crystal; space group; system; functional; remark; result; observed
CaLa₂Se₃; P3̄m1; keeping the BaLa₂Se₃ lattice; GGA-PBEsol; -; calculated bandgap energy 0.00 eV; -
Ca₂Mg₂Au₄AlGa; C222; -; PET-OMat-S (machine-learned potential); -; enthalpy of formation -0.64 eV atom⁻¹; -
LaRh2Si2N; I4/mmm; +1.5% biaxial strain in the (100) plane; HISS; -; softest optical mode frequency at q = 0 (negative if unstable) 107.6 cm^-1; -
Ag2AlBS4; I-4; -; GGA-PBEsol; -; mean atomic volume 18.1 Å^3/atom; -
Ni₃Al; Fm3̄m; -; HSE; -; mean atomic volume 11.0 Å^3/atom; -
LaPdZn₂Al; Imm2; -; MACE-MPA-0 (machine-learned potential); -; enthalpy of formation -0.56 eV atom⁻¹; -
Rb₂AsBr₅; I4mm; -; GGA-PBEsol; -; mean atomic volume 35.6 Å^3/atom; -
BeMn₄Se₂Te₃; Cm; -; HSE; not the ground state; enthalpy of formation -0.77 eV atom⁻¹; -
CdBeSSe; Pmn21; +0.8% biaxial strain in the (001) plane; HSE06+BSE; -; refractive index at 589 nm including excitonic effects 2.682; -
NaCu₂VSe₄; P4̄2m; -; GGA-PBEsol; -; softest optical mode frequency at q = 0 (negative if unstable) 61.49 cm^-1; -
2H-SiGe; -; at 3 GPa; GGA-PBEsol; -; mean atomic volume 20.5 Å^3/atom; -
MgCd₃S₂Te₂; P3m1; -; DFT-LDA; -; mean atomic volume 28.5 Å^3/atom; -
ZrSiC₂; P3m1; +2.4% biaxial strain parallel to (0001), zero out-of-plane strain; PET-OMAD-S (machine-learned potential); -; "strain energy 16.12 meV atom⁻¹; direction-averaged in-plane stress σip (positive for tension) 7.720 GPa"; -
rock-salt YN; Fm-3m; +3% uniaxial strain along [001], other dimensions held; GW (G₀W₀@HSE06); -; calculated minimum vertical band gap 1.669 eV; unstrained YN (Fm-3m): smallest direct gap 1.45 eV (powder, optical absorption edge)
In₃Al₂As₅; R3m; +1.5% [0001] uniaxial strain; r²SCAN; -; calculated bandgap energy 0.60 eV; -
Ti₃PbB; Pm3̄m; -; GGA-PBEsol; -; "Poisson's ratio νH in the Hill approximation 0.242; isotropic aggregate VP 5.691 km/s; shear sound speed (polycrystalline) 3.320 km/s; ΘD (elastic) 435.7 K"; -
Cu2InFeSe4; I-42m; -; GGA-PBEsol; -; "density of states within about 0.2 eV of the Fermi energy 0.549 states/eV per atom; spin polarisation of the electronic states near the Fermi level -21.47 %; maximum local spin moment 3.107 μB"; -
KLi₂As; Pmmn; -; PET-OMat-S (machine-learned potential); -; enthalpy of formation -0.59 eV atom⁻¹; -
Zr3TaV4Ge4; I4mm; -; GGA-PBEsol; -; mean atomic volume 16.0 Å^3/atom; -
Ge₄Si₃C; Pm; -3.6% biaxial strain parallel to (100), zero out-of-plane strain; r²SCAN; -; "average nearest-neighbor distance ⟨dNN⟩ 2.149 Å; smallest first-neighbour distance of silicon 1.970 Å; longest Si–neighbour distance in the first coordination sphere 2.425 Å"; -
MoCu₆Al; P4/mmm; -; PET-OMat-S (machine-learned potential); -; "elastic constant C44 86.72 GPa; Poisson's ratio νH in the Hill approximation 0.393; isotropic aggregate VP 4.799 km/s; shear sound speed (polycrystalline) 2.013 km/s; ΘD (elastic) 289.7 K"; -
Ga₅Al₃P₈; P3m1; -; GFN1-xTB (tight binding); -; bulk modulus B0 69 GPa; -
Y₂LaGaN; P4/mmm; -; GGA-PBEsol; -; "density of states within about 0.2 eV of the Fermi energy 0.406 states/eV per atom; shear modulus (VRH average) 57.00 GPa; Hill Young's modulus EH 140.1 GPa; elastic constant C11 178.6 GPa; elastic constant C12 51.58 GPa; elastic constant C13 33.18 GPa"; -
Ti₂MoAl₃; Cmmm; -; r²SCAN; -; ρ(300 K) 22.0 uOhm cm; -